Calculated properties

Q: What does PBE give for La2Zn17 [R-3m]?
A: The density is 7.170 g/cm³, the mean distance to the nearest neighbour is 2.672 Å, the lattice constant a is 9.140 Å, the lattice constant c is 13.34 Å and the mean distance from the La site to its 19 nearest neighbours is 3.354 Å.
Measurements on it find a = 9.132, c = 13.334 Å (diffraction).